r2SCANh run on Li1 O2 Ta1 (P63/mmc) finished: formation enthalpy = -2.6 eV atom⁻¹
r2SCAN+U run on GaCrSbO6 (P42nm) finished: density = 6.07 g/cm^3, energy above the convex hull of competing phases = 27 meV per atom
DFT-r2SCAN run on anti-Ruddlesden-Popper Ca4Sb2O (I4/mmm) finished: volume = 26 Å^3/atom [experiment: volume 25.53 Å³/atom (diffraction)]
DFT-r2SCAN run on Mg2 Rh1 (I4/mmm) finished: magnetic moment per atom = 0.0 μ_B/atom
r2SCANh run on ZnSiAsP (I212121) finished: computed direct gap E_g^dir = 1.95 eV, density = 4.12 g/cm^3, energy above the convex hull of competing phases = 8 meV per atom
DFT-PBE run on Ru1 Sc1 Zn6 (Fm-3m) finished: volume = 15 Å^3/atom
DFT-PBE run on ilmenite-type CuVO3 (R-3) finished: formation enthalpy = -1.7 eV atom⁻¹
DFT-PBE run on Nd2 S2 Te1 (P-3m1) finished: density = 5.45 g/cm^3, energy above the convex hull of competing phases = -15 meV per atom
r2SCAN+U run on Cr1 F5 Li1 (P21/c) (remark: the magnetic order is undecided) finished: largest atom-resolved magnetic moment = 1.59 Bohr magnetons, volume magnetization μ_0M = 0.31 T, min(E_non-FM) − E_FM = -0.1 meV per magnetic atom
the RPA on formation and cohesion (on PBEsol's orbitals) run on L21 Au2ZrIn (remark: from hcp Zr and fcc In) finished: random-phase-approximation (RPA) formation energy = -0.52 eV atom⁻¹
DFT-r2SCAN run on Na4Cu2S3 (Cm) finished: computed bandgap energy = 1.8 eV
DFT-r2SCAN run on Ag1 O2 Rb1 (Pmmm) finished: volume = 17 Å^3/atom
r2SCAN+U run on LiVF3 (Pmn21) finished: energy above the convex hull of competing phases = 29 meV per atom
rev-vdW-DF2 run on Ba1 I2 (P-3m1) finished: magnetic moment per atom = 0.0 μ_B/atom
DFT-PBE run on Eu1 Pd3 (Pm-3m) finished: formation enthalpy = -0.6 eV atom⁻¹
DFT-PBE run on Ag5 Sb1 Te4 (Cmc21) finished: density = 6.87 g/cm^3, energy above the convex hull of competing phases = 19 meV per atom, cohesive energy per atom = 2.55 eV atom⁻¹, D(E_F) = 0.00 per eV per atom
a constant relaxation time in r2SCAN with spin-orbit coupling run on Ca2Ge (Fm-3m), temperature: 900, doping: 20 finished: Seebeck coefficient at 900 K and an electron concentration of 10²⁰ cm⁻³ in the constant relaxation time approximation = -255 uV/K, p-type Seebeck coefficient S (CRTA, p = 10²⁰ cm⁻³, T = 900 K) = 509 uV/K
r2SCAN+rVV10 run on S3 Sr1 Ta1 (Pma2) finished: magnetic moment per atom = 0.0 μ_B/atom
r2SCAN+rVV10 run on Cu1 Li1 S1 (Ibam) finished: computed bandgap energy = 1.7 eV [experiment: Cu1 Li1 S1 (phase not stated): optical gap 2.5 eV (forbidden direct transition assumed, sputtered film, optical transmission and reflection)]
r2SCAN+rVV10 run on Co1 Fe1 Se4 (P21/c) finished: largest atom-resolved magnetic moment = 1.13 Bohr magnetons, volume magnetization μ_0M = 0.12 T, magnitude of the spin polarisation P at the Fermi energy = 94 %, min(E_non-FM) − E_FM = 22 meV per magnetic atom
DFT-r2SCAN run on Mg1 Ni1 O2 (R-3m) finished: shear modulus G = 118 GPa, Young's modulus E = 294 GPa
DFT-HSE06 run on Li6 Na2 O6 Pt1 (R-3) finished: computed bandgap energy = 3.8 eV
DFT-HSE06 run on I6 K2 Pt1 (P4/mnc) finished: computed bandgap energy = 1.4 eV [experiment: optical gap 1.36 eV (powder)]
DFT-HSE06 run on Ba1 O3 Pt2 (Cmmm) finished: computed bandgap energy = 1.3 eV
diffusion Monte Carlo on cohesion (with LDA's fixed nodes) run on Cl2 S2 Ta1 (C2/m) finished: DMC cohesive energy = 4.40 eV atom⁻¹
DFT-HSE06 run on Ge2 S1 Se1 (Pm) finished: computed direct gap E_g^dir = 1.61 eV [experiment: Ge2 S1 Se1 (alloy, Pnma): smallest direct gap 1.38 eV (polarised absorption and photoreflectance)]
DFT-PBE run on Eu4 H2 O3 (P-3m1) finished: density = 7.87 g/cm^3, energy above the convex hull of competing phases = 88 meV per atom, cohesive energy per atom = 4.37 eV atom⁻¹, D(E_F) = 0.43 per eV per atom
r2SCAN+rVV10 run on Ba1 Hf1 Se3 (Pnma) finished: volume = 27 Å^3/atom
an optimally tuned hybrid with spin-orbit coupling run on Cu3 Li3 O8 V2 (Pm) finished: computed bandgap energy = 2.8 eV
DFT-PBE run on Ge6 Ir7 Sc4 (Im-3m) finished: formation enthalpy = -0.8 eV atom⁻¹
r2SCAN+U run on Al1 Mg1 Mn1 O4 (Imma) finished: density = 3.98 g/cm^3, energy above the convex hull of competing phases = 28 meV per atom
DFT-r2SCAN run on Cs1 K1 P1 Rb1 (F-43m) finished: formation enthalpy = -0.3 eV atom⁻¹